DFT results

Q: What does PBEsol give for NbW3Mo (space group Fmm2) (at 8 GPa)?
A: The volume is 15.5 Å³ per atom.

Q: What does HSE06 give for Pb4Cd2TeSSe4 (space group C2)?
A: The computed bandgap is 0.78 eV.

Task: estimate the PBEsol result for AuHg2InS4 (space group Pmn21).
Answer: lowest zone-center optical phonon frequency (negative if imaginary) 18.69 cm-1

Task: estimate the LDA result for titanium tungsten aluminum carbide (Ti3W3Al2C4) (space group P3m1) (under uniaxial strain of -1.6% in the [0001] direction).
Answer: DOS within ~0.4 eV of E_F 0.363 states/eV per atom, strain energy 3.076 meV atom⁻¹ and applied uniaxial stress (σ > 0 for tension) -5.216 GPa

Task: estimate the HSE06+D3 result for hafnium sulfide (HfS3) (space group P2_1/m) (under uniaxial strain of +0.5% in the [010] direction).
Answer: cell parameter a 5.074 Å, cell length b 3.595 Å, c-axis lattice parameter 9.112 Å, volumetric mass density 5.526 g cm⁻³, average nearest-neighbor distance 2.314 Å and d_min(Hf–first shell) 2.573 Å
In experiments on HfS3 (monoclinic ZrSe3-type, P21/m), a = 5.114, b = 3.608, c = 8.974 Å (powder XRD, on the paper's own axes). In experiments on unstrained HfS3 (P21/m), the density is 5.7 g/cm³.

Q: What does PBEsol+D3(BJ) give for simple cubic Sb?
A: The bulk modulus B_0 is 70 GPa.
In experiments on Sb (trigonal, R-3m), the bulk modulus is 42 GPa.

Q: What does N12 give for the Ti-Al compound Ti3Al (space group P6_3/mmc) (+1% biaxial strain parallel to (11-20))?
A: The volume is 16.5 Å³ per atom.
Experiment gives unstrained Ti3Al (P63/mmc) a volume of 16.72 Å³/atom (300 K, diffraction).

Q: What does MACE-MPA-0 (machine-learned potential) give for palladium silver copper oxide (PdAgCuO4) (space group Imma) (remark: without LO-TO splitting)?
A: The highest phonon wavenumber at q = 0 (without LO–TO splitting) is 466 cm-1.

Task: estimate the BEEF-vdW result for scheelite-type CaMoO4.
Answer: hole conductivity effective mass (directional harmonic mean) 2.417 mₑ

Task: estimate the r²SCAN result for yttrium palladium bismuth arsenide (Y2Pd12BiAs) (space group I4/mmm).
Answer: formation energy from the elements -0.52 eV/atom

Q: What does PET-OMat-S (machine-learned potential) give for yttrium nickel arsenide (Y3Ni4As4) (space group Immm) (remark: without LO-TO splitting)?
A: The highest phonon wavenumber at q = 0 (without LO–TO splitting) is 327 cm-1.

Task: estimate the PBEsol result for the Ti-W-Al-Cu compound Ti2W10Al3Cu (space group Fmm2).
Answer: volume 15.1 Å³ per atom